crystal; space group; system; method; remark; atomic volume [Å³/atom]; experimental value
BaBi2Ni2O7; R32; -; PBE+U; -; 18.9; -
BiGeSbTe4; R3m; +1.6% uniaxial strain along [1-100]; DFT (LDA); -; 29.7; -
Se; P3121; -1% biaxial strain in the (0001) plane; r²SCAN+D3(BJ); doubtful: it relaxed to a cell whose proportions differ from the given one's by over 8%; 26.4; unstrained Se (P3121): volume 27.26 Å³/atom (diffraction)
AgCoGa2; Amm2; -; DFT-PBE; -; 17.1; -
LaLu2O6Y; Pm; +2% uniaxial strain along [100]; revTPSS; -; 13.4; -
AlAs3Ba3; Cmce; +4.5% biaxial strain in the (001) plane; DFT-PBEsol; -; 33.9; unstrained AlAs3Ba3 (Cmce): volume 32.33 Å³/atom (200 K, diffraction)
fcc Ni; -; no spin; DFT (LDA); -; 10.0; Ni (Fm-3m): volume 10.94 Å³/atom (293 K, diffraction)
SrCd4S5; R-3m; -; PET-OMAD-S (machine-learned potential); -; 20.9; -
MoS4Sn; P-6m2; +3% uniaxial strain along [0001]; DFT (LDA); -; 19.2; -
2H-AlP; -; -; DFT-PBEsol; -; 20.4; -
Ba3S6W; Fm-3m; at 3 GPa; DFT-PBE; -; 27.8; -
HfO8Ti3; C2/m; +1.6% uniaxial strain along [001]; DFT-PBE; -; 11.2; -
TiMoSe4; P-6m2; -1.5% uniaxial strain along [0001]; GFN1-xTB (tight binding); doubtful: it relaxed to a cell whose proportions differ from the given one's by over 8%; 19.6; -
Hg3S2Se; P3m1; -; MACE-MPA-0 (machine-learned potential); -; 28.4; -
MoN; P63mc; -; vdW-DF; -; 12.3; -
Ru3Rh; P-6m2; -1% biaxial strain in the (0001) plane; DFT-PBEsol; -; 13.1; -
rock salt SSn; -; -; rVV10; -; 25.6; volume 24.39 Å³/atom (diffraction)
AsClLi6O5; F-43m; +2.25% biaxial strain in the (001) plane; DFT-PBEsol; -; 11.6; -
Tl4AsF; R-3m; -; SevenNet-0 (machine-learned potential); -; 28.8; -
Hf3ZrN2; Amm2; at 15 GPa; DFT (r2SCAN); -; 14.5; -
NbWTe4; P-6m2; +2.4% uniaxial strain along [1-100]; rev-vdW-DF2; -; 26.3; -
lonsdaleite (C); -; at 6 GPa; GFN1-xTB (tight binding); -; 5.5; C (P63/mmc) at ambient pressure: volume 5.66 Å³/atom (diffraction)
Cd7HgS8; Cm; +1% biaxial strain in the (010) plane; Stillinger-Weber (force field); -; 25.2; -
AsIn2P; P-4m2; +1% uniaxial strain along [100]; PBE+D3(BJ); -; 27.1; -
TiTaAl6; C2/m; +1% biaxial strain in the (001) plane; PET-OMat-S (machine-learned potential); -; 16.1; -
As3In4Sb; Cm; -; DFT-PBE; -; 31.6; -
LiSSeV; Cm; -; DFT-PBEsol; -; 15.9; -
K2NiF4-type O4Sr2Ti; -; +1.5% biaxial strain in the (100) plane; DFT (r2SCAN); -; 13.9; unstrained O4Sr2Ti (I4/mmm): volume 13.58 Å³/atom (diffraction)
Ga3NP2; P3m1; -; DFT (LDA); -; 16.8; -
Al2Ti; Cmmm; -1.5% biaxial strain in the (001) plane; DFT-PBEsol; -; 15.3; unstrained Al2Ti (Cmmm): volume 16.09 Å³/atom (diffraction)
CaO6SrTi2; P4/mmm; at 8 GPa; PET-OMat-S (machine-learned potential); -; 11.5; -
fcc Au; -; -; DFT-PBE; -; 17.9; volume 16.88 Å³/atom (293 K, diffraction)